DFT results

## Mg2CdZn3Te6 (P3m1)
r2SCAN meta-GGA results
formation energy: -0.71 eV/atom

## Zr2TaRu6In3 (Cmmm)
r2SCAN+SOC results
formation energy: -0.44 eV/atom

## Na2HgSnSSe3 (Cm)
r2SCAN+rVV10 results
remark: doubtful: it includes the strain energy of another functional's geometry
formation energy: -0.73 eV/atom

## HfSn2GeO8 (Cmm2)
vdW-DF-cx results
remark: doubtful: it includes the strain energy of another functional's geometry
formation energy: -2.27 eV/atom

## PdAg (P-6m2)
DFT-LDA results
formation energy: -0.05 eV/atom

## K4SeTe (P4/mmm)
PBEsol+D3(BJ) results
remark: doubtful: it includes the strain energy of another functional's geometry
formation energy: -1.04 eV/atom

## gamma′-Pt3Al
WC results
formation energy: -0.69 eV/atom
experiment: Pt3Al (P4/mbm): formation enthalpy -0.7255 eV/atom (quoted from the de Boer 1988 and Pretorius 1991 compilations)

## RbRaF6 (Pm-3)
mBEEF results
remark: doubtful: it includes the strain energy of another functional's geometry
formation energy: -2.11 eV/atom

## TlCdRhCl6 (P312)
DFT-LDA results
remark: doubtful: it includes the strain energy of another functional's geometry
formation energy: -0.99 eV/atom

## KBiSTe (R3m)
PET-OMat-S+D3(BJ) (machine-learned potential) results
formation energy: -0.76 eV/atom

## Ca3Al4Sn2 (P-62m)
WC results
remark: doubtful: it includes the strain energy of another functional's geometry
formation energy: -0.46 eV/atom

## ZrHfGe2Sb2 (P4mm)
PET-MAD-S 1.6 (machine-learned potential) results
formation energy: -0.58 eV/atom

## Ag2CdSnS4 (Pm)
HSE06 hybrid DFT results
formation energy: -0.40 eV/atom
experiment: Ag2CdSnS4 (phase not stated): formation enthalpy -383.3 kJ/mol (298 K)

## Ti3Ni2Au3 (P-62m)
DFT-LDA results
remark: doubtful: it includes the strain energy of another functional's geometry
formation energy: -0.48 eV/atom

## MgCuF4 (P21/c)
HSE06 hybrid DFT results
formation energy: -2.77 eV/atom

## Pb2Sn2Te3Se (Cm)
PET-OMAD-S (machine-learned potential) results
formation energy: -0.36 eV/atom

## MoRhCu4 (F-43m)
SCAN results
formation energy: 0.12 eV/atom

## cubic antiperovskite potassium auride oxide
DFT (PBEsol) results
formation energy: -0.70 eV/atom

## GeSi5C5Sn (P3m1)
rMS-RPBEl results
formation energy: 0.21 eV/atom

## Bi3AlS6 (R3m)
DFT-LDA results
remark: doubtful: it includes the strain energy of another functional's geometry
formation energy: -0.56 eV/atom

## LiRhNiIn (F-43m)
HSE06 hybrid DFT results
formation energy: -0.35 eV/atom

## CaHfIr (P4/nmm)
PET-OMat-S (machine-learned potential) results
formation energy: -0.65 eV/atom

## Ca2In2Se5 (P-3m1)
r2SCAN+rVV10 results
remark: doubtful: it includes the strain energy of another functional's geometry
formation energy: -1.38 eV/atom

## CaAg2GeS4 (I222)
DFT-LDA results
formation energy: -0.86 eV/atom

## Sr2CuZn (Amm2)
DFT-LDA results
remark: doubtful: it includes the strain energy of another functional's geometry
formation energy: -0.09 eV/atom

## BaCdAu2Ga (I-4m2)
AM05 results
formation energy: -0.47 eV/atom

## Fr2K2Br3Cl (Pm)
DFT (PBEsol) results
formation energy: -1.85 eV/atom

## Mg2Cd2SeS3 (Imm2)
PET-OMAD-S (machine-learned potential) results
formation energy: -0.96 eV/atom

## Hf2WSi6 (C222)
SevenNet-0 (machine-learned potential) results
formation energy: -0.49 eV/atom

## BeCu2GeTeSe3 (P1)
PET-OMat-S (machine-learned potential) results
formation energy: -0.31 eV/atom

## NaCaLaH6 (P3)
DFT (PBEsol) results
formation energy: -0.52 eV/atom

## Mg2GaSbN4 (Pmn21)
DFT-LDA results
remark: doubtful: it includes the strain energy of another functional's geometry
formation energy: -0.61 eV/atom